Computed values

Crystal; System; Functional; Remark; ω_max(Γ) [1/cm]; measured
tetragonal perovskite lead titanium oxide; -1.5% uniaxial deformation along [001]; GGA-PBE; without LO-TO splitting; 744; unstrained PbTiO3 (tetragonal perovskite, P4mm): highest zone-centre phonon = 626.8 cm⁻¹ (ceramic, 300 K, unpolarised Raman)